How well do first-principles methods describe GdRu2SiC (Cmcm)?

Volume. Calculations give 15.12 Å³/atom with DFT-r2SCAN, 15.3 Å³/atom with DFT-PBE and 15.35 Å³/atom with PBE+U. Experiment gives 15.17 Å³/atom (293 K, diffraction).